We ran GGA-PBEsol on rhombohedral GaAl3O6 (#146) and found that its calculated electronic band gap is 4.77 eV. In the lab, GaAl3O6 (alloy, R-3c) shows a band gap of 7.88 eV (film, XPS energy-loss onset).